First-principles data

monoclinic MgO₃V (C2/m); r2SCAN; volume 10 Å³/atom; vs expt.: MgO3V (Cmmm): volume 13.88 Å³/atom (diffraction)
triclinic Ag₂BCl₅ (P1̄); r2SCAN; volume 25 Å³/atom
cubic CsF₆Sb (Fm3̄m); r2SCAN; volume 29 Å³/atom; vs expt.: CsF6Sb (R-3): volume 18.62 Å³/atom (diffraction)
monoclinic BO₃V (C2/c); PBE; volume 8 Å³/atom; vs expt.: BO3V (R-3c): volume 8.64 Å³/atom (diffraction)
orthorhombic Li₅N₄Re (Pmmn); PBE; volume 11 Å³/atom
Bi5Se2S3I5 (Cm); r²SCAN+D4; volume 33 Å³/atom
rhombohedral Au₂Pt₃Rb₂ (R3̄m); r2SCAN; volume 26 Å³/atom
tetragonal ClOY; rev-vdW-DF2; volume 17 Å³/atom; vs expt.: volume 16.75 Å³/atom (diffraction)
tetragonal Eu₃Lu₃N₄O₂ (P4/mmm); r2SCAN; volume 15 Å³/atom
cubic BiBr₆Cs₂Na (Fm3̄m); r²SCAN+rVV10; volume 36 Å³/atom
tetragonal LaO₄Pd₂ (I4₁/a); r2SCAN; volume 13 Å³/atom
cubic OsSbV (F4̄3m); r²SCAN+rVV10; volume 18 Å³/atom
Li6LaSb3 (R-3m); r²SCAN+D4; volume 21 Å³/atom
orthorhombic Cr₂InO₈Ta (Imm2); r2SCAN; volume 11 Å³/atom
Be2MoI2Cl5 (Pc); r²SCAN+U; volume 30 Å³/atom
monoclinic F₂H₂NP (P2₁/c); r²SCAN+D4; volume 12 Å³/atom; vs expt.: volume 12.36 Å³/atom (diffraction)
hexagonal B₆TaTi₂ (P6/mmm); PBE; volume 9 Å³/atom
hexagonal AuO₂Y (P6₃/mmc); HSE06; volume 16 Å³/atom
triclinic F₆RbSbTl₂ (P1); r²SCAN+rVV10; volume 19 Å³/atom
cubic Na₂O₇W₂ (Fd3̄m); r2SCAN; volume 12 Å³/atom; vs expt.: Na2O7W2 (Cmce): volume 14.36 Å³/atom (diffraction)
orthorhombic KORb (Pnma); r²SCAN+rVV10; volume 21 Å³/atom
Tl2RhF5 (P4/mmm); r2SCAN; volume 19 Å³/atom
La2MnFeSi4 (Amm2); r2SCAN; volume 19 Å³/atom
hexagonal Al₂BeC₂ (P6₃mc); PBE; volume 10 Å³/atom
orthorhombic BaHf₂O₆Yb (Pmc2₁); HSE06; volume 14 Å³/atom
D024 Ni₃Ti; PBEsol; volume 11 Å³/atom; vs expt.: volume 11.67 Å³/atom (diffraction)
orthorhombic Cl₂OV₂ (Fddd); r²SCAN+U; volume 17 Å³/atom
orthorhombic F₅Pd₂Rb (Imma); r²SCAN+rVV10; volume 16 Å³/atom
B-site ordered inverse spinel Fe₂NiO₄ (P4₁22); r2SCAN; volume 10 Å³/atom
double perovskite BiCl₆Cs₂Na; PBE; volume 34 Å³/atom; vs expt.: volume 31.87 Å³/atom (298 K, diffraction)
cubic Br₆Cs₂Ni (Fm3̄m); r²SCAN+rVV10; volume 32 Å³/atom
alpha-Cl₃Mo; HSE06+D3; volume 23 Å³/atom; vs expt.: volume 22.22 Å³/atom (diffraction)